DFT results

[optB88-vdW] ordered NbS0.5Se1.5 [No. 156]: volume = 22.0 Å³ per atom
[PET-OMat-S (machine-learned potential)] VMn [No. 221], biaxial ε_∥ = -3%, (001) plane: volume = 11.3 Å³ per atom [expt.: unstrained VMn (Pm-3m): volume = 12.19 Å³/atom (diffraction)]
[GGA-PBEsol] Bi3Sb [No. 160], biaxial ε_∥ = +0.5%, (0001) plane: lattice constant a = 4.501 Å, lattice constant c = 22.91 Å, density = 9.280 g/cm³, mean distance to the nearest neighbour = 3.047 Å, shortest distance from Sb to its first shell of neighbours = 3.020 Å, longest distance from Sb to its first shell of neighbours = 3.380 Å
[r²SCAN] ordered Zr0.5Ti0.5N [No. 123]: formation energy = -1.90 eV per atom
[r2SCAN+rVV10] ordered Sn2.25Si0.75O4 [No. 21], biaxial ε_∥ = +3%, (001) plane: mean electron effective mass = 0.56 electron masses
[MACE-MPA-0 (machine-learned potential)] Ni3Cu3Sn2 [No. 25] (remark: without LO-TO splitting): highest zone-center phonon frequency = 216 cm⁻¹
[GGA-PBE] WZ InP: shear modulus (Hill average) = 31.07 GPa, Young's modulus (Hill average) = 79.41 GPa, energy relative to the zinc blende structure = 6.03 meV/atom [expt.: InP (F-43m): shear modulus = 33 GPa, Young's modulus = 95 GPa (polycrystal)]
[SevenNet-l3i5 (machine-learned potential)] Cs2AgSbI6 [P4/mmm]: volume = 45.1 Å³ per atom